Computed values

PBE+D3(BJ) run on MoSeS in #12, (100) in-plane biaxial strain of +2% finished: directionally averaged hole effective mass (harmonic mean) = 0.726 m_e, energy difference ΔE with respect to the unstrained lattice = 10.66 meV per atom, ⟨σ∥⟩ (tension positive) = 4.623 GPa
PET-OMat-S (machine-learned potential) run on NbTa3C4 in #65, +3% strain along the [001] axis, no transverse cell relaxation finished: energy difference ΔE with respect to the unstrained lattice = 15.68 meV per atom, uniaxial stress (tension positive) = 14.45 GPa
DFT-PBEsol run on RuNb3CN2 in #107 finished: E_f = -0.69 eV atom⁻¹
SevenNet-0 (machine-learned potential) run on Ta2SrBa3O9 in #164 finished: cell volume per atom = 16.1 Å³ per atom; vs expt.: Ta2SrBa3O9 (P63/mmc): volume 16.34 Å³/atom (diffraction)
PBE+D3(BJ) run on TiPtSe2Te2 in Pm finished: E_f = -0.59 eV atom⁻¹
PET-MAD-S 1.6 (machine-learned potential) run on AlInPAs in #156 finished: E_f = -0.50 eV atom⁻¹
vdW-DF-C09 run on Sc4SeTe5 in #8 finished: calculated smallest direct gap = 0.425 eV
MACE-MPA-0 (machine-learned potential) run on 2H-ScCuO2 (remark: without LO-TO splitting) finished: ω_max(Γ) = 720 1/cm
r2SCAN+rVV10 run on 1T-VSe2 in P-3m1, on the lattice of PtSe2 (remark: doubtful: it relaxed to a cell whose proportions differ from the given one's by over 8%) finished: magnetization M = 0.40 Bohr magnetons per atom
PW91 run on WC-type TaC in P-6m2, at 3 GPa finished: electronic DOS in a window of about ±0.2 eV centered on the Fermi energy = 0.795 states/eV per atom, mean Fermi speed = 3.788 10⁵ m/s
DFT-PBEsol run on ZnCaO2 in #115, (001) in-plane biaxial strain of +1.5% finished: a-axis length = 3.877 Å, cell parameter along the c axis = 3.417 Å, calculated density = 4.445 g/cc, ⟨dNN⟩ = 2.074 Å, shortest O nearest-neighbour distance = 2.010 Å, distance from oxygen to the furthest atom in its first coordination sphere = 2.267 Å
GW (G0W0 from PBE) run on 2H-SnS2 in #164, -2.4% biaxial strain in (0001), no Poisson relaxation finished: calculated energy gap = 2.14 eV; vs expt.: SnS2 (P-3m1): band gap 2.22 eV (single crystal, n-type, grown by chlorine vapor transport)
GLLB-SC run on chalcopyrite ZnSiAs2 in I-42d finished: directionally averaged hole effective mass (harmonic mean) = 0.208 m_e
MACE-MPA-0 (machine-learned potential) run on double perovskite ReBa2LiO6 finished: bulk modulus = 79 GPa
DFT-r2SCAN run on InFePBr in P4mm finished: magnetization M = 0.68 Bohr magnetons per atom
DFT-PBEsol run on LiAsF6 in #148, under uniaxial strain of -1% in the [11-20] direction (remark: without LO-TO splitting) finished: ω_max(Γ) = 666 1/cm; vs expt.: unstrained LiAsF6 (R-3): highest zone-centre phonon 712 cm⁻¹ (powder, infrared absorption)
GLLB-SC run on Mg2SSe in #115, under uniaxial strain of -0.5% in the [110] direction finished: calculated energy gap = 5.38 eV
HSE06@PBE run on InGa3Al2N6 in P-4m2, -0.75% biaxial strain in the (110) plane finished: calculated energy gap = 2.51 eV
DFT-PBE run on Ga2Ta3 in #127, (110) in-plane biaxial strain of +2% finished: strain perpendicular to the (110) plane = -1.452 %
DFT-PBE run on Zr2GeSiO8 in #82, (100) in-plane biaxial strain of +2% finished: electron effective mass = 1.38 m_e
SevenNet-0+D3(BJ) (machine-learned potential) run on Zr2O3S in #25 (remark: doubtful: it relaxed to a cell whose proportions differ from the given one's by over 8%) finished: E_f = -2.83 eV atom⁻¹
DFT-PBE run on Zr2BiKO6 in #25, +3.6% strain along the [010] axis, no transverse cell relaxation (remark: doubtful) finished: electron effective mass = 1.37 m_e
WC run on NiO in #166, (11-20) in-plane biaxial strain of -2.4% finished: max. atomic spin moment ms = 1.280 μ_B; vs expt.: unstrained NiO (NaCl type, rhombohedrally distorted, R-3m): ordered moment 1.8 μB (for Ni)
PBE+D3(BJ) run on MoSTe in R3m, +1.5% biaxial strain in the (0001) plane (remark: without LO-TO splitting) finished: ω_max(Γ) = 404 1/cm
DFT-r2SCAN run on NiPd3Si8 in #65 finished: electronic DOS in a window of about ±0.4 eV centered on the Fermi energy = 0.282 states/eV per atom
MACE-MPA-0 (machine-learned potential) run on Ni3CoSi4 in #146, (0001) in-plane biaxial strain of +1% finished: energy difference ΔE with respect to the unstrained lattice = 2.066 meV per atom, ⟨σ∥⟩ (tension positive) = 2.936 GPa
PBE0 run on Li3N in #191, (10-10) in-plane biaxial strain of +3% finished: calculated energy gap = 2.49 eV; vs expt.: unstrained Li3N (P6/mmm): band gap 2.2 eV (300 K)
PBE+D3 run on Zn3STe2 in #8, (010) in-plane biaxial strain of +3% finished: calculated smallest direct gap = 0.486 eV
DFT (LDA) run on PtHfSe3Te, two-dimensional structure (remark: doubtful) finished: workfunction = 4.66 eV
HSE06@PBE run on GeSe, two-dimensional structure, +3.2% in-plane biaxial strain finished: ionization energy = 4.96 eV
DFT-PBE run on Rh2O3 in #167, (10-10) in-plane biaxial strain of -1.5% finished: directionally averaged hole effective mass (harmonic mean) = 2.106 m_e, energy difference ΔE with respect to the unstrained lattice = 4.958 meV per atom, ⟨σ∥⟩ (tension positive) = -4.753 GPa
DFT-PBEsol run on TiSi2O6 in C222, at 3 GPa finished: cell volume per atom = 15.3 Å³ per atom